Computed values

HISS run on ordered PtS1.5Se0.5, freestanding sheet finished: calculated widest gap near the Fermi level = 2.749 eV, calculated gap between filled and empty levels = 2.749 eV
HSE run on zirconium niobium oxide ZrNb3O6 (R-3), point defect W_Nb, substitution level 1/12 finished: calculated widest gap near the Fermi level = 0.992 eV, calculated gap between filled and empty levels = 0.893 eV, net spin moment of the cell = 1 μB, largest spin moment on one atom = 0.424 μB
HSE run on lead oxide Pb3O4 (Pbam) finished: calculated widest gap near the Fermi level = 1.879 eV, calculated gap between filled and empty levels = 1.879 eV; vs measured: Pb3O4 (red lead, P42/mbc): band gap 2.14 eV
HSE run on yttrium scandium aluminum oxide YSc2AlO6 (R3), point defect Cu_i⁰, simulation box of 40 atoms finished: calculated widest gap near the Fermi level = 2.864 eV, calculated gap between filled and empty levels = 1.355 eV, net spin moment of the cell = 1 μB, largest spin moment on one atom = 0.247 μB
GGA-PBEsol run on InNa3P2O8 (C2/m), point defect He_i⁰, simulation box of 42 atoms finished: calculated widest gap near the Fermi level = 3.588 eV, calculated gap between filled and empty levels = 3.588 eV
DD-RSH-CAM run on CaIrO3-type ZnNaF3, point defect Vac_Na⁰, simulation box of 30 atoms (remark: doubtful) finished: calculated widest gap near the Fermi level = 8.583 eV, net spin moment of the cell = 1 μB
r2SCANh run on tetradymite-type Sb2SeTe2 (R-3m), point defect Y_Sb, substitution level 1/14 (remark: doubtful) finished: calculated widest gap near the Fermi level = 0.862 eV, calculated gap between filled and empty levels = 0.862 eV; vs measured: undoped Sb2SeTe2 (R-3m): band gap 0.34 eV (296 K, optical transmission)
GW (G0W0 from r2SCAN) run on α-MoO3 (Pnma), point defect As_Mo, As doping level: 25% finished: calculated widest gap near the Fermi level = 1.509 eV, calculated gap between filled and empty levels = 1.509 eV; vs measured: undoped MoO3 (Pnma): optical gap 3.1 eV (commercial sample, approximate, optical absorption edge)